First-principles data

With DFT-PBEsol, we obtain for a sheet of B2PN (-0.8% uniaxial strain along a shortest lattice vector) (remark: doubtful: the differences between the cells may be largely numerical noise or rounding) an average electron effective mass of 0.56 m_e.

With SevenNet-0 (machine-learned potential), we obtain for HfGeN2 in P4/mmm (remark: without LO-TO splitting) a maximum zone-center phonon frequency (no LO-TO splitting) of 316 cm⁻¹.

With DFT-PBE, we obtain for monoclinic ordered Si0.5Ge0.5 in Cm (remark: without LO-TO splitting) a maximum zone-center phonon frequency (no LO-TO splitting) of 466 cm⁻¹. As measured, Si0.5Ge0.5 (diamond-type random alloy, Fd-3m) has a highest zone-centre phonon of 490 cm⁻¹ (film, 300 K, Raman scattering).

Calculations on TaW2Mo3N6 in P3m1 (+1.5% biaxial strain in the (11-20) plane, other dimensions held) with DFT-PBE yield a computed E_gap of 0.00 eV.

With rev-vdW-DF2, we obtain for trigonal ordered ReS0.5Se1.5 in P3m1 an atomic volume of 19.4 A^3/atom.

With PET-OMAD-S (machine-learned potential), we obtain for Ge2SSe in R-3m (at 4 GPa) an atomic volume of 19.2 A^3/atom.

With revTPSS, we obtain for tetragonal NbRb3O8 in I-42m an atomic volume of 17.4 A^3/atom.

With DFT-r2SCAN, we obtain for trigonal ZnBe5Hg3Cd3S12 in P31m an atomic volume of 20.1 A^3/atom.

With HSE06@PBE, we obtain for trigonal ordered GaSe0.625S0.375 in P3m1 (+1% biaxial strain in the (0001) plane) a computed E_gap of 1.66 eV.

With rev-vdW-DF2, we obtain for hexagonal InCdNH2 in P-6m2 a formation energy from the elements of 0.72 eV per atom.

Calculations on Sr2Fe2OS2F2 in I4/mmm (spins ferromagnetic) with DFT-PBE yield a formation energy from the elements of -2.05 eV per atom.

Calculations on orthorhombic ordered Cd0.5Zn0.5S0.5Se0.5 in Pmm2 (+2% biaxial strain in the (010) plane) with DFT-PBE (remark: doubtful) yield a static dielectric constant ε0 of 11.4.

Calculations on monoclinic ordered Ga0.75In0.25N in C2/m with DFT-PBE yield a frequency of the lowest Γ-point optical mode (negative values denote imaginary frequencies) of -80.98 cm⁻¹.

With DFT-PBEsol, we obtain for tetragonal Zr2LaNaO6 in I-42m an atomic volume of 13.3 A^3/atom.

With DFT-PBE, we obtain for rhombohedral ordered AlAs0.5Sb0.5 in R3m a frequency of the lowest Γ-point optical mode (negative values denote imaginary frequencies) of 60.53 cm⁻¹.

Calculations on Cu2GaScO4 in P-3m1 with AM05 yield a computed lowest direct bandgap of 1.505 eV.